According to r2SCAN+rVV10, Nb2PdTe6 in P-31m, no. 162 (spin polarisation off) has a volume per atom of 27.4 Å³ per atom.
According to r2SCAN+rVV10, YSc2N3 in P-3m1 has a G of 150 GPa and a Young's modulus E of 360 GPa.
According to r2SCAN meta-GGA, K2AgNbS4 in Fddd, no. 70 has a volume per atom of 28.0 Å³ per atom. In experiments on K2AgNbS4 (Fddd), the volume is 27.62 Å³/atom (diffraction).
According to r2SCAN+rVV10, at 300 K with vibrations, boron subarsenide (B6As) has a V(300 K) from r2SCAN with phonon contributions of 9.30 Å³ per atom.
At the r2SCAN+rVV10 level, a (311) slab of Cu3TaTe4 (copper tantalum telluride) in P-43m, no. 215 (remark: may be polar) shows a surface formation energy of 0.72 J/m2.
At the r2SCAN meta-GGA level, Sb8Se3(0001) surface in R-3m, no. 166 shows a surface formation energy of 0.08 J/m2.
According to r2SCAN meta-GGA, Zr5NbC6 in C2/m has an elongation of the Wulff shape of 1, a flatness of the equilibrium crystal habit of 1, a percentage of total facet area from the dominant form in the equilibrium morphology of 67 %, a ⟨γ⟩_Wulff of 1.62 J/m2, a formation energy at a particle size of 5 nm of -0.765 eV per atom and an equilibrium morphology sphericity of 0.81.
At the a fit to the RPA's screening (on r2SCAN's bands) level, kesterite Cu2ZnSiTe4 shows a screening wave vector of 1.19 Å⁻¹.